Calculated properties

O3PdSr [C2/m], (010) biaxial strain, ε_∥ = +2%, ε_⊥ = 0
functional: DFT (LDA)
calculated minimum vertical band gap: 1.464 eV

K2LaO4Y [P2/m], shear strain of +2.25% between the [010] and [001] directions
functional: r2SCAN+D3(BJ)
E_strained − E_unstrained: 0.945 meV per atom
shear stress: 0.788 GPa

Al3NiW2 [R-3m], -3% strain applied along the [0001] axis
functional: DFT (r2SCAN)
N(E) within ~0.2 eV of E_F: 0.373 states/eV per atom
E_strained − E_unstrained: 17.62 meV per atom
σ_uniaxial (tensile > 0): -14.03 GPa

Hg2Rh3Sb [P-3m1]
functional: hybrid DFT (HSE06)
N(E) within ~0.2 eV of E_F: 0.512 states/eV per atom

InNaS2 [R3m]
functional: DFT (PBEsol)
average volume per atom: 21.1 Å^3/atom
lab value: InNaS2 (R-3m): volume = 20.76 Å³/atom (diffraction)

HfIn3N4 [Pm-3m]
functional: DFT (LDA)
average volume per atom: 12.3 Å^3/atom

CdI2-type vanadium(II) iodide, -1.5% strain applied along the [1-100] axis
functional: r2SCAN+rVV10
average volume per atom: 32.0 Å^3/atom

Sr2ZnGe3 [Cm]
functional: DFT (PBEsol)
average volume per atom: 23.0 Å^3/atom

Ba2MgPd [R3m]
functional: DFT (PBEsol)
bulk elastic modulus: 17 GPa

Pt2SnPdSe8 [P-1]
functional: rVV10
average volume per atom: 22.8 Å^3/atom

GeSn [P-3m1], under 4 GPa pressure
functional: hybrid DFT (HSE06)
lowest q = 0 optical phonon frequency ν_opt (minus sign if imaginary): 31.69 1/cm

AgF6GeTl [P312]
functional: SevenNet-0 (machine-learned potential)
bulk elastic modulus: 21 GPa

NiV5 [Cmmm]
functional: MEAM (force field)
average volume per atom: 13.2 Å^3/atom

CsF6LiPb [P312]
functional: r2SCAN+rVV10
effective mass of electrons: 1.10 mₑ

BaCu4O4Sr [I-4m2]
functional: DFT (PBEsol)
speed of sound (longitudinal, polycrystalline): 4.361 km/s
transverse elastic wave velocity in the polycrystal: 2.047 km/s
Debye characteristic temperature from elastic data: 276.6 K

germanium(IV) oxide [Ibam]
functional: DFT (r2SCAN)
lowest q = 0 optical phonon frequency ν_opt (minus sign if imaginary): -90.80 1/cm
one-third of the trace of the high-frequency dielectric tensor: 2.790
zero-frequency electronic refractive index (directional average): 1.670
lab value: GeO2 (P42/mnm): electronic permittivity = 4.4 (along c); GeO2 (quartz, P3121): refractive index = 1.735